Simulation summary

Formula & Space group & Case & Functional & Remark & Result & observed \\
\hline
orthorhombic Ca10PbSb5 & Amm2 & far pair & HSE06 & doubtful: it includes the strain energy of another functional's geometry & interaction energy of the pair (negative for attraction) 0.004 eV & - \\
orthorhombic Mg2YAg & Cmcm & Sc at the Y position (Sc_{Y}), 1 in 8 & r2SCAN & - & substitution energy 0.47 eV & - \\
tetragonal CaZr4Zn5(110) slab & P4/mmm & 9.5 Å film & r2SCAN & - & work function 3.85 eV & - \\
ScPtPdIn & F-43m & - & MACE-MPA-0 (machine-learned potential) & - & bulk modulus 120 GPa & - \\
trigonal BiSb5Se2Te7 & P3m1 & neutral Te antisite on the Sb site (Te_{Sb}) (site 4 of 5), 45-atom cell, from the pure elements & rev-vdW-DF2 & doubtful: it includes the strain energy of another functional's geometry & defect formation energy 1.08 eV & - \\
trigonal Hf3TiP4(11-20) slab & P3m1 & 9.0 Å film & HSE06 & - & work function 3.96 eV & - \\
monoclinic TaPt7 & C2/m & neutral Ta antisite on the Pt site (Ta_{Pt}) (next to 9 Pt and 3 Ta), 32-atom cell, Ta-rich & PBEsol & - & defect formation energy -1.45 eV & - \\
trigonal InAl5Sb6 & P3m1 & neutral Al vacancy (V_{Al}) (site 1 of 5), 48-atom cell & r2SCAN & - & calculated widest gap near the Fermi level 0.932 eV; calculated gap between filled and empty levels 0.000 eV & - \\
orthorhombic Pb2FeTaO6 & Amm2 & neutral O vacancy (V_{O}) (next to 1 Fe and 1 Ta), 30-atom cell & r2SCAN & not the ground state & mean outward shift of the defect site's first shell of neighbours -0.046 Å; largest shift of a host atom 0.293 Å & - \\
GeSb2Te4 & R3m & Zn substituting for Sb (site 1 of 2), 1 in 8 & rVV10 & doubtful & substitution energy -0.01 eV & - \\
orthorhombic FeCo2Al8 & Immm & neutral Co vacancy (V_{Co}), 33-atom cell & MVS & not the ground state & density of states within about 0.4 eV of the Fermi level 0.297 states/eV per atom; spin polarisation near the Fermi level -0.20 %; net spin moment of the cell 4.155 μB; largest spin moment on one atom 1.935 μB & - \\
orthorhombic Ca2CdCuO4 & Cmmm & - & r2SCAN & - & volume 13.0 Å³/atom & - \\
Cr3GaTiSe8 & R3m & neutral Se interstitial, 26-atom cell & r2SCAN & - & net spin moment of the cell 17.98 μB; largest spin moment on one atom 3.015 μB & - \\
tetragonal Ca2Cu3AlGe4 & P-4m2 & neutral Ca vacancy (V_{Ca}), 30-atom cell & r2SCAN & - & mean outward shift of the defect site's first shell of neighbours -0.018 Å; largest shift of a host atom 0.059 Å & - \\
beta-MgMoO4 & - & Cd at the Mg position (Cd_{Mg}) (site 2 of 2), 1 in 8 & DD-RSH-CAM & - & calculated widest gap near the Fermi level 7.451 eV; calculated gap between filled and empty levels 7.451 eV & undoped MgMoO4 (C2/m): band gap = 4.97 eV (single crystal, optical absorption edge) \\
monoclinic Bi2Sb2SeTe5 & C2/m & neutral Sb vacancy (V_{Sb}), 40-atom cell & r2SCAN+D3(BJ) & doubtful & net spin moment of the cell 0.214 μB; largest spin moment on one atom 0.024 μB & - \\
La5P4As & - & (001)-oriented film, about 11 Å thick ({110} on the underlying cubic axes) & HSE06 & - & work function 3.31 eV & - \\
monoclinic AgP3O8 & C2/m & - & r2SCAN+D3(BJ)-ATM & doubtful: it relaxed to a cell whose proportions differ from the given one's by over 8% & volume 11.5 Å³/atom & - \\
tetragonal Nb2Rh9Zn & P4/mmm & Ti at the Nb position (Ti_{Nb}), 12.5% Ti & r2SCAN & - & density of states within about 0.4 eV of the Fermi level 0.803 states/eV per atom & - \\
tetragonal Ta2Pt9Al & P4/mmm & - & BLYP & - & density of states within about 0.4 eV of the Fermi level 0.670 states/eV per atom & - \\
monoclinic Mg3CdZnS3Se2 & Cm & - & LDA & - & hole mass (harmonic mean over directions) 0.427 m_e & - \\
monoclinic LuSbI6 & C2 & ultrathin sheet, 3 layers & r2SCAN+D3(BJ) & - & electron affinity 3.55 eV & - \\
trigonal CoAu3Al6(11-20) slab & P3m1 & 4.2 Å film & r2SCAN & - & mean distance to the nearest neighbour 2.497 Å; distance between the film's outermost nuclei 2.337 Å; shortest distance between two atoms 2.359 Å & - \\
tetragonal HfTiNi8 & P4/m & - & vdW-DF3-opt2 & - & volume 11.8 Å³/atom & - \\